DFT results

Experiment gives CeRhIn5 (P4/mmm) a = 4.638, c = 7.521 Å (tetragonal HoCoGa5-type, single crystal, 1.9 K, single-crystal neutron diffraction). When tetragonal CeRhIn5 (space group P4/mmm) is calculated with LAK, the unit cell dimension a is 4.797 angstrom and the c-axis length is 7.702 angstrom. Experimentally, Tl4PbTe3 (I4/mcm) has a = 8.84, c = 13.06 Å (tetragonal). When tetragonal Tl4PbTe3 (space group I4/mcm) is calculated with DFT-HSE06, the unit cell dimension a is 8.934 angstrom and the c-axis length is 13.384 angstrom. Experiment gives ScAg (Pm-3m) a = 3.412 Å (CsCl type, 298 K). When CsCl-type ScAg is calculated with optB86b-vdW, the unit cell dimension a is 3.400 angstrom. We ran DFT (LDA) on orthorhombic LaRh (space group Cmcm) and found that its unit cell dimension a is 3.898 angstrom, its b is 11.103 angstrom and its c-axis length is 4.059 angstrom.